Calculated properties

ordered K0.5Li0.5VO3 (Fdd2, no. 43)
functional: DFT (r2SCAN)
magnetization M: 0.00 Bohr magnetons per atom

delta-CuTi
functional: DFT (PBE)
E_f: -0.05 eV per atom
experimental value: CuTi (P4/nmm): formation enthalpy -22.2 kJ/mol (powder, calorimetry)

rutile MnF2
functional: hybrid DFT (HSE06)
HSE06 band gap reduction on ferromagnetic spin alignment: 1.13 eV
HSE06 band gap in the ferromagnetic state: 3.68 eV

NbTlO3 (R-3, no. 148)
functional: hybrid DFT (HSE06)
calculated energy band gap: 3.26 eV

VTiO4 (P2/c, no. 13)
functional: r2SCAN+U
calculated energy band gap: 0.36 eV

K4Si5 (I4, no. 79)
functional: DFT (r2SCAN)
E_f: -0.04 eV per atom

Be3FeTc2 (P63/mmc, no. 194)
functional: DFT (r2SCAN)
volume per atom: 10.3 Å^3/atom

Bi2Na7 (Pn-3m, no. 224)
functional: DFT (PBE)
magnetization M: 0.00 Bohr magnetons per atom